DFT results

Sc3AlN4 (Cmmm), +1% uniaxial strain along [001] by GGA-PBE → ΔE vs. the undeformed cell 1.306 meV atom⁻¹, uniaxial stress (tension positive) 3.671 GPa
W$_2$RuAl$_5$ (P4/mmm) by MACE-MPA-0 (machine-learned potential) → volume per atom 14.8 A^3/atom
Ge2As2Te5 (P-3m1) by HSE06@PBE (remark: doubtful: the k-points may have missed a band edge, or a crossing of bands) → computed band gap 0.52 eV
Y2NBr3 (Ibam), at 4.5 GPa by GGA-PBEsol → volume per atom 21.9 A^3/atom
Hf2AlC3 (P-3m1) by GGA-PBEsol → electronic DOS in a window of about ±0.2 eV centered on the Fermi energy 0.446 states/eV per atom
Cs$_3$RbCl$_4$ (Cmmm) by HSE06@PBE → computed band gap 6.24 eV
YInN2 (P-4m2) by r²SCAN → effective mass of electrons 0.23 m₀
Ga8P7As (R3), -2% biaxial strain in the (0001) plane by GGA-PBEsol → ΔE vs. the undeformed cell 8.860 meV atom⁻¹, mean biaxial stress (tension positive) -3.756 GPa
MgAl$_2$HfO$_6$ (R32) by GGA-PBEsol → hole effective mass (harmonic mean over directions) 0.801 m₀
PrFe2Ge2 (I4/mmm), +1.12% shear strain between [100] and [001] by GGA-PBEsol (remark: doubtful) → net magnetic moment μ 0.31 μB/atom [lab value: unstrained PrFe2Ge2 (I4/mmm): saturation moment per atom 0.6 μB (in a saturating field, along c, 2 K, SQUID magnetisation at 55 kOe)]
In$_2$GaSb$_3$ (Imm2) by PET-OMat-S (machine-learned potential) → volume per atom 34.3 A^3/atom
Cd$_3$PAs (Pmm2) by PET-OMAD-S (machine-learned potential) → E$_f$ 0.04 eV atom⁻¹